First-principles data

PBEsol+D3 run on Na7Al3O8 (space group P-1, #2), neutral Vac_Al defect (site 1 of 3), 36 atoms per supercell finished: computed widest gap near the Fermi level = 2.349 eV, computed gap between filled and empty levels = 0.064 eV
DFT (PBE) run on Ca3La (space group Pm-3m) finished: volume = 41 Å³/atom
DFT-LDA run on VNbN2 (space group Cmc2_1, #36) finished: density of states within about 0.2 eV of the Fermi level = 0.159 states/eV per atom
DFT (PBE) run on FeSb2 (010) (space group Pnnm, #58), 16.1 Å thick (remark: doubtful) finished: work function = 4.6 eV
MACE-MPA-0+D3(BJ) (machine-learned potential) run on TiSiO4 (space group Cmmm) (remark: without LO-TO splitting) finished: highest zone-center phonon frequency = 853 cm-1
r2SCAN meta-GGA run on Ba3Al2Si2, (010)-oriented slab, approximately 10 Å thick, with Ca on the outermost Ba sites finished: work function = 2.8 eV
PET-OMat-S (machine-learned potential) run on TlGaTe2 (space group I4/mcm, #140) finished: formation energy = -0.4 eV/atom
DFT (PBE) run on C15 KBi2, neutral O_i defect, 24 atoms per supercell finished: largest shift of a host atom = 0.304 Å
DFT (PBE) run on Co2GeS2Se (space group P21), (001) surface, 5.5 Å film (remark: doubtful: it includes the strain energy of another functional's geometry) finished: surface energy = 0.7 J/m2
r2SCAN meta-GGA run on Hf2CN (space group R-3m), (11-20) surface, 6.4 Å film finished: density of states within about 0.2 eV of the Fermi level = 0.461 states/eV per atom
rev-vdW-DF2 run on GeSiO4 (space group P21), neutral O vacancy (site 3 of 4), 24-atom cell, from the pure elements (remark: doubtful: it includes the strain energy of another functional's geometry) finished: formation energy = 5.2 eV
r2SCAN meta-GGA run on scotlandite (PbSO3) finished: lattice constant a = 4.514 Å, lattice constant b = 5.345 Å, lattice constant c = 6.350 Å; vs experiment: a = 4.542, b = 5.333, c = 6.413 Å (single crystal, X-ray diffraction, on the paper's own axes)
HSE06 hybrid DFT run on MgCdAsCl (11-20) (space group P3m1, #156), 6.6 Å thick finished: computed band gap = 1.5 eV
PBE+D3(BJ) run on Bi4S4ICl3 (space group Pm, #6) finished: hole mass (harmonic mean over directions) = 0.715 m_e, energy of mixing from BiSCl and BiSI in the Pnma structure = 7.749 meV/atom
PET-OMat-S (machine-learned potential) run on C40 TaSi2 (space group P6222), (0001) surface, 8.7 Å film finished: surface energy = 2.0 J/m2
r2SCAN meta-GGA run on ordered PbSe0.5Te0.5 (space group R-3m, #166), neutral Te_Se defect, supercell size: 28 atoms, reference: pure elements (remark: doubtful: it includes the strain energy of another functional's geometry) finished: formation energy = 0.6 eV
DFT (PBE) run on TaNbP2 (space group Imm2), (100) surface, 6.6 Å film finished: work function = 4.8 eV
rVV10 run on MgSn2GeO4 (space group Pm, #6) finished: volume = 18 Å³/atom
DFT (PBEsol) run on ordered In0.5Ga0.5As (11-20) (space group P3m1, #156), 8.3 Å thick finished: electron affinity = 3.9 eV
vdW-DF run on fluorite-type CoSi2 (111), 15.5 Å thick finished: density of states within about 0.2 eV of the Fermi level = 0.474 states/eV per atom
r2SCAN meta-GGA run on C15 SrPt2, neutral Vac_Pt defect, 24 atoms per supercell finished: mean outward shift of the defect site's first shell of neighbours = 0.033 Å, largest shift of a host atom = 0.075 Å
DFT (PBEsol) run on Al3GaN4 (space group Pm-3m), C substituting for N (next to 6 Al), 1 in 16 (remark: doubtful) finished: net spin moment of the cell = 0.342 μB, largest spin moment on one atom = 0.062 μB
DFT (PBE) run on α-Pt2Si finished: volume = 16 Å³/atom; vs experiment: volume = 15.49 Å³/atom (diffraction)
PET-MAD-S 1.6 (machine-learned potential) run on HfPtGe2 (100) (space group Pmn2_1, #31), 3.8 Å thick finished: surface energy = 1.2 J/m2
HSEsol run on HgZnSSe (11-20) (space group P3m1, #156), 4.0 Å thick finished: ionization energy = 6.6 eV
DFT (PBE) run on GeSi2 (space group Cm, #8), Ga_Ge defect (site 3 of 4), substituted fraction x = 1/12 finished: computed widest gap near the Fermi level = 0.286 eV, computed gap between filled and empty levels = 0.000 eV
PBE+U run on PtCoO2 delafossite (11-20), 5.6 Å thick finished: work function = 5.0 eV
DFT (PBE) run on rock-salt ScN, C_N defect, substituted fraction x = 1/16 finished: lattice constant a = 4.521 Å, mean distance from the doped site to its 6 nearest neighbours = 2.277 Å, change in volume per atom = 0.757 %
r2SCAN+rVV10 run on CrF3 (space group R-3c, #167) finished: largest spin moment on one atom = 2.859 μB; vs experiment: ordered moment = 3 μB (rhombohedral VF3 type, for Cr, neutron diffraction)
PBE+D3(BJ) run on Hf8S11ClSe4 (space group P3m1, #156) (remark: doubtful) finished: largest spin moment on one atom = 0.029 μB
HSEsol run on LaAgO2 (11-20) (space group P6_3/mmc, #194), 9.6 Å thick finished: computed smallest direct gap = 3.576 eV
rev-vdW-DF2 run on diamond cubic Si (space group Fd-3m), (110) surface, 5.8 Å film, hydrogen-capped finished: electron affinity = 3.3 eV